Computed values

When orthorhombic Hf1 Nb2 Pd15 Si3 (Cmmm, No. 65) (+1.6% uniaxial strain along [010], other dimensions held) is calculated with DFT-PBEsol, the theoretical energy gap is 0.00 eV.
When orthorhombic Au4 Ga1 Y1 (Cmmm, No. 65) is calculated with DFT-r2SCAN, the electronic density of states near the Fermi level (within about 0.2 eV) is 0.441 states/eV per atom, the arithmetic mean of the Voigt and Reuss shear moduli is 29.21 GPa, the Hill-averaged Young's modulus is 81.30 GPa, the Poisson's ratio (Voigt–Reuss–Hill average) is 0.392, the longitudinal sound velocity vl (polycrystalline) is 3.501 km s⁻¹ and the transverse sound velocity vt of the polycrystalline aggregate is 1.477 km s⁻¹.
We ran DFT-HSE06 on BaZnO2 (P3121) (+2% uniaxial strain along [0001]) and found that its avg. transverse strain εT is -0.629 %.
When triclinic C5H9Cl4Hg2NO2 (P1, No. 1) is calculated with GAM, the me* is 1.00 m_e.
We ran DFT-r2SCAN on orthorhombic Ir1 Pt3 W4 (Fmm2, No. 42) (+1.6% uniaxial strain along [010], other dimensions held) and found that its electronic density of states near the Fermi level (within about 0.2 eV) is 0.523 states/eV per atom, its E_strain is 7.651 meV per atom and its uniaxial stress (tension positive) is 9.878 GPa.
When Ti5Mo6Cu (Immm) is calculated with MACE-MPA-0 (machine-learned potential), the minimum optical phonon frequency ω_min at the Γ point (imaginary modes negative) is 50.88 1/cm.
In the lab, unstrained Cr3 Ir1 (Pm-3n) shows a volume of 12.71 Å³/atom (diffraction). When cubic Cr3 Ir1 (Pm-3n, No. 223) (-1.5% biaxial strain in the (001) plane) is calculated with DFT-PBEsol, the mean atomic volume is 11.9 Å³ per atom.
When rhombohedral Ca1 Ge1 In2 O6 (R-3, No. 148) is calculated with AM05, the theoretical Eg^dir is 2.345 eV.
When monoclinic Hf1 O6 Sr2 Zr1 (C2/m, No. 12) is calculated with DFT-PBEsol, the bulk modulus K is 162 GPa.
We ran HSE03 on Hf5MnRh4 (P4/mmm) and found that its theoretical energy gap is 0.00 eV.
We ran N12 on trigonal Ge1 O6 Pb1 Se1 (P312, No. 149) and found that its E_f is -1.13 eV atom⁻¹.
We ran evGW0@r2SCAN on Mg2Ti2Ir2InAl (P-4m2) (-0.5% biaxial strain in the (001) plane) and found that its theoretical Eg^dir is 1.351 eV and its median energy of optical transitions is 2.994 eV.
We ran DFT-r2SCAN on trigonal Hg3 Mg2 S6 Zn1 (P3m1, No. 156) (at 1 GPa) and found that its me* is 0.14 m_e.
When monoclinic Pd1 Pt2 Ru1 Si4 (Pm, No. 6) is calculated with DFT-PBEsol, the electronic density of states near the Fermi level (within about 0.2 eV) is 0.270 states/eV per atom.
When monoclinic S2 Se2 V1 Zr1 (C2/m, No. 12) is calculated with r2SCAN+D3(BJ), the average of the 6 shortest interatomic distances from the V site is 2.460 Å.
We ran DFT-HSE06 on hexagonal Ge1 Sb2 Zr6 (P-62m, No. 189) (P-62m order with 42% unlike pairs) and found that its theoretical energy gap is 0.00 eV.
When tetragonal Fe4 Mn3 (I4/mmm, No. 139) is calculated with MEAM (force field), the arithmetic mean of the Voigt and Reuss shear moduli is 68.82 GPa, the Hill-averaged Young's modulus is 179.2 GPa, the elastic stiffness coefficient c11 is 202.8 GPa, the elastic stiffness coefficient c12 is 127.3 GPa, the elastic stiffness coefficient c13 is 120.6 GPa and the elastic stiffness coefficient c33 is 214.1 GPa.
When tetragonal Co3 Ni2 (P4/mmm, No. 123) is calculated with DFT-PBEsol, the mean atomic volume is 10.4 Å³ per atom.
We ran HSE06+D3(BJ) on monoclinic C18H10Br2O2S2 (P21/c, No. 14) and found that its mean atomic volume is 11.7 Å³ per atom.
When Mg5MnS6 (C2/m) is calculated with PET-OMat-S (machine-learned potential) (remark: without LO-TO splitting), the highest optical phonon frequency at Γ is 331 1/cm.
When cubic N1 Nb1 Ti3 (Pm-3m, No. 221) is calculated with DFT-PBEsol, the minimum optical phonon frequency ω_min at the Γ point (imaginary modes negative) is 217.5 1/cm.
When triclinic C12H10Cl2ZnN2O4 (P-1, No. 2) (+1.5% uniaxial strain along [100]) is calculated with rVV10, the theoretical Eg^dir is 2.437 eV.
We ran rSCAN on hexagonal Ge1 Ni3 Si1 Ti1 (P-6m2, No. 187) and found that its E_f is -0.21 eV atom⁻¹.
When monoclinic Pd3 Si4 (C2/m, No. 12) (+1% biaxial strain in the (100) plane) is calculated with DFT-PBEsol, the electronic density of states near the Fermi level (within about 0.2 eV) is 0.327 states/eV per atom, the E_strain is 2.198 meV per atom and the direction-averaged in-plane stress σip (positive for tension) is 2.261 GPa.